{"formula": "Ba2Cu2PAs", "sg": "P-6m2", "xc": "OFR2", "cell volume per atom [Å³ per atom]": 23.5}
{"formula": "L21 MnCo2Si", "case": "(001) plane strained biaxially by -1.6%", "lab value": "unstrained MnCo2Si (Fm-3m): volume 11.09 Å³/atom (diffraction)", "xc": "PBEsol", "cell volume per atom [Å³ per atom]": 10.6}